Calculated properties

L10 MnIr by r2SCAN => theoretical E_g 0.00 eV
Mn₃As₂ (C2/m) by r2SCAN => theoretical E_g 0.00 eV
Bi₂Sn₃Se₆ (R3̄m) by r2SCAN+rVV10 => theoretical E_g 0.29 eV
HfV₃O₉ (Cc) by r2SCAN+U => theoretical E_g 0.67 eV
NdTe2 (P4/nmm) by r2SCAN+rVV10 (remark: 4f levels left out) => theoretical E_g 0.00 eV; vs measured: band gap = 0.48 eV
CdZnS2 (Pna21) by r2SCAN => theoretical E_g 2.07 eV
In₂ThBr₆ (C2/c) by r2SCAN+rVV10 => theoretical E_g 2.91 eV
LaNiO₃ (R3̄c) by r2SCAN+U => theoretical E_g 0.00 eV; vs measured: band gap = 0 eV (a metal, no gap)
Ba₂AgTeO₆ (I4/m) by r2SCAN => theoretical E_g 0.44 eV
pseudobrookite cobalt dititanate by r2SCAN+U => theoretical E_g 2.38 eV
RbScCr₂O₈ (C2/m) by r2SCAN => theoretical E_g 2.72 eV
monoclinic bismuth titanate by r2SCAN => theoretical E_g 2.78 eV; vs measured: Bi4Ti3O12 (phase not stated): band gap = 3.1 eV
Cu3TaTe3S (R3m) by r2SCAN+rVV10 => theoretical E_g 1.20 eV
sibirskite (CaBO₂(OH)) by r2SCAN => theoretical E_g 5.69 eV
barium monofluorophosphate (P2₁/c) by r2SCAN => theoretical E_g 6.24 eV
K₂PdS₂ (Immm) by r2SCAN => theoretical E_g 1.30 eV
Cu₂HgSiTe₂S₂ (C2) by r2SCAN => theoretical E_g 0.39 eV
AgCuIn2Te4 (I-4) by r2SCAN+rVV10 => theoretical E_g 0.47 eV
Tl₃LaCl₆ (P2₁/c) by r2SCAN+rVV10 => theoretical E_g 4.20 eV
Sr₄CoTiO₈ (Cmmm) by r2SCAN+U => theoretical E_g 1.56 eV
Ti2VO6 (Pnnm) by r2SCAN+U => theoretical E_g 1.27 eV
YbGa₂ (P6₃/mmc) by r2SCAN => theoretical E_g 0.00 eV
Bi₄GeTe₆S (P3̄m1) by r2SCAN+rVV10 => theoretical E_g 0.60 eV
GaAl₂As₃ (Cc) by r2SCAN => theoretical E_g 1.79 eV